DFT results

Crystal & Space group & System & Functional & Remark & Elastic Debye temperature [K] & experimental value \\
\hline
polar orthorhombic zirconium dioxide & - & - & PET-OMat-S (machine-learned potential) & - & 594.6 & - \\
In$_3$Br$_2$I & P$\bar{6}$m2 & - & PBEsol & - & 99.44 & - \\
PdIn & Pm$\bar{3}$m & - & PBE & - & 212.6 & - \\
calcium orthostannate & P2$_1$/c & - & PBEsol & - & 309.9 & - \\
MgIn$_3$ & P4/mmm & relaxed from Cmmm & PBE & - & 149.3 & - \\
In$_2$GaP$_3$ & P3m1 & - & r²SCAN & - & 339.4 & - \\
TiSiC$_2$ & R3m & - & PBE & - & 649.9 & - \\
LuGaO$_3$ & Cm & - & PBEsol & - & 249.2 & - \\
GaB$_2$As$_2$Sb & P3m1 & - & r²SCAN & - & 461.0 & - \\
α-HScO$_2$ & Pnma & - & PBE & - & 648.6 & - \\
hcp ruthenium & P6$_3$/mmc & - & r²SCAN & - & 573.6 & Debye temperature 580 K (A3) \\
NbAl2 & P6/mmm & - & PBEsol & - & 465.4 & - \\
TaRe$_2$ & I4/mmm & - & PBEsol & - & 361.3 & - \\
Ga5AlN6 & Cm & - & PET-OMAD-S (machine-learned potential) & - & 631.6 & - \\
TaRu$_2$Al & P4/mmm & - & PBE & - & 436.7 & - \\
In$_2$GaN$_2$As & Imm2 & - & PBE+D3(BJ) & doubtful & 346.9 & - \\
zincblende indium bismuthide & - & - & PBE & - & 137.2 & InBi (P4/nmm): Debye temperature 120 K (single crystal, calorimetric, adiabatic heat-pulse calorimetry) \\
Eu$_2$STe & P4/mmm & - & PBE & - & 224.7 & - \\
Li2ZnSnS4 & Pmn21 & - & MACE-MPA-0 (machine-learned potential) & - & 296.0 & - \\
2H-gallium antimonide & - & - & r²SCAN+D3(BJ) & - & 267.0 & GaSb (zincblende, F-43m): Debye temperature 266 K (300 K) \\
zinc telluride & R3m & - & bond-order (force field) & - & 210.0 & ZnTe (F-43m): Debye temperature 223 K \\
MgZnO2 & P3m1 & - & rigid-ion Morse (force field) & - & 418.4 & - \\
Y$_2$InN$_3$ & Immm & - & PBE & - & 509.7 & - \\
Sn$_7$Ge & Cm & - & MACE-MPA-0 (machine-learned potential) & - & 174.5 & - \\